compound; space group; theory; computed band-gap energy [eV]; lab value
Sn3Sr2O8; C2/m; HSE06; 4.10; -
barium aluminum borate difluoride (BaAl(BO3)F2); P-62c; GW (G0W0@r²SCAN); 9.93; optical gap = 7.52 eV (UV absorption edge)
RhAlLa2O6; Fm-3m; HSE06; 3.25; -
CH3O4PZn; R-3; HSE06; 6.80; -